Calculated properties

Sr2PtPd3 [R-3m], +1.6% biaxial strain in the (10-10) plane; optB86b-vdW; density of states within about 0.2 eV of the Fermi level: 0.545 states/eV per atom
orthorhombic TaNb$_2$Mn [Immm, no. 71]; PBEsol; bulk modulus: 214 GPa
rhombohedral ordered In$_{0.75}$Ga$_{0.25}$Se$_{0.5}$S$_{0.5}$ [R3m, no. 160], at a pressure of 6 GPa; r2SCAN+rVV10; volume: 23 Å³ per atom
Rb2HgTe [Fm-3m]; rMS-RPBEl (remark: doubtful); hole mass (harmonic mean over directions): 1.001 m_e
hexagonal lanthanum(III) oxide [P-3m1, no. 164]; r2SCAN+D3(BJ); lowest optical phonon at the zone centre (negative if imaginary): 104.1 cm⁻¹; mean electronic relative permittivity: 4.465; long-wavelength refractive index (mean over directions): 2.113; birefringence (extraordinary less ordinary index): -0.026; vs experiment: electronic permittivity 4 (from refractive index squared), refractive index 1.89 (at 2000 nm)
hexagonal molybdenum dinitride [P6$_3$/mmc, no. 194], -1.2% uniaxial strain parallel to [11-20]; PET-OMAD-S (machine-learned potential); volume: 9 Å³ per atom
trigonal Sn$_2$GeC$_5$ [P3m1, no. 156]; HSE06; volume: 12 Å³ per atom
rhombohedral B$_2$NAs [R3m, no. 160]; PBEsol; volume: 10 Å³ per atom
As4S5 [P21/m], at 4 GPa; rVV10 (remark: without LO-TO splitting); highest zone-center phonon: 364 cm⁻¹
chalcopyrite MgSiN2 [I-42d], +1.5% uniaxial strain along [110]; HSE06; calculated band gap: 4.8 eV; vs experiment: unstrained MgSiN2 (wurtzite-type superstructure, orthorhombic, Pna21): band gap 5.6 eV (powder, X-ray absorption and emission spectroscopy)
hexagonal ordered Hg$_{0.5}$Cd$_{0.5}$S$_{0.5}$Se$_{0.5}$ [P6$_3$mc, no. 186]; PBEsol; lowest optical phonon at the zone centre (negative if imaginary): 21.01 cm⁻¹
trigonal Sc$_3$C$_2$ [P-3m1, no. 164], at a pressure of 5 GPa; LDA; density of states within about 0.2 eV of the Fermi level: 0.761 states/eV per atom
orthorhombic AlBN$_2$ [Pmc2$_1$, no. 26], (001) in-plane biaxial strain of -0.5%; PBEsol; calculated smallest direct gap: 4.597 eV
trigonal CrMoSi$_4$C$_6$ [P3m1, no. 156]; PBEsol (remark: without LO-TO splitting); highest zone-center phonon: 796 cm⁻¹
tetragonal AgV$_2$Ga$_4$ [I4/mmm, no. 139]; PBEsol (remark: without LO-TO splitting); highest zone-center phonon: 287 cm⁻¹
hexagonal Mg$_2$ZnBN$_3$ [P6$_3$/mmc, no. 194]; SevenNet-0 (machine-learned potential); formation energy: -0.8 eV per atom